orthorhombic Ba3Rh2Sn3 (Cmcm) by r2SCAN → nearest neighbours (Rh–Sn) 2.70 Å, nearest neighbours (Ba–Sn) 3.40 Å, nearest neighbours (Ba–Rh) 3.50 Å
hexagonal Sc2Zn6Sn3 (P-62m) by r2SCAN → volume 19.4 Å³ per atom
trigonal KIn3O2F6 (P-3m1) by r2SCAN shifted to the HSE06 gap → refractive index at long wavelengths 1.50, electronic permittivity 2.25, refractive index at 589 nm 1.51, birefringence at long wavelengths 0.060, birefringence at 589 nm 0.063, Abbe number 51
monoclinic ordered RbBa0.5Sr0.5Cl3 (P21/c) by HSE06 → calculated least direct gap 6.69 eV, calculated band gap with spin-orbit coupling 6.67 eV
rhombohedral SrPd(SO4)2 (R-3) by r2SCAN shifted to the HSE06 gap → refractive index at long wavelengths 1.78, electronic permittivity 3.15, refractive index at 589 nm 1.81, birefringence at long wavelengths 0.008, birefringence at 589 nm 0.010, Abbe number 31
C10H18I2O4Sn (C2/c) by r2SCAN+rVV10 shifted to the HSE06 gap → onset of direct absorption at 1 per μm 4.74 eV, calculated onset above band gap 0.01 eV, onset of direct absorption at 10 per μm 5.06 eV, direct absorption at 589 nm 0.00 per μm, efficiency of an ideal solar cell 0.5 μm thick by direct absorption 0.0 %
tetragonal Sr2Rh6P5 (I4/mmm) by r2SCAN → formation energy -1.01 eV per atom
tetragonal LiFeAs (P4/nmm) by r2SCAN → bulk modulus 51 GPa; vs expt.: bulk modulus = 57.3 GPa (powder, X-ray diffraction in a helium-loaded diamond anvil cell)
tetragonal ordered TiIn0.8Ga0.2 (P4/mmm) by r2SCAN → magnetic moment 0.00 μB per atom
ThNi2H2 (P6/mmm) by r2SCAN → elastic constant (C11) 186 GPa, elastic constant (C12) 151 GPa, elastic constant (C13) 97.2 GPa, elastic constant (C33) 209 GPa, elastic constant (C44) 29.7 GPa
orthorhombic Hf3Ru (Immm) by r2SCAN → mean Bader basin volume (Hf) 17.6 Å³, mean Bader basin volume (Ru) 24.9 Å³
triclinic C13H11Cl2NO2S (P-1) by r2SCAN+rVV10 → calculated least direct gap 3.54 eV
orthorhombic La2Rh6GeB (Pmmn) by r2SCAN → interband ε2 (0.5 eV) 38, interband ε2 (0.75 eV) 34, interband ε2 (1 eV) 36, interband ε2 (1.25 eV) 36, interband ε2 (1.5 eV) 33, interband ε2 (2 eV) 21
YSc2PtGa3Ge2 (Amm2) by r2SCAN → formation energy -0.86 eV per atom
SmRu2B2 (Fddd) by r2SCAN → elastic constant (C44) 44.0 GPa, elastic constant (C55) 49.8 GPa, elastic constant (C66) 91.1 GPa
monoclinic BaLa2BeO5 (P21/c) by r2SCAN → bulk modulus 121 GPa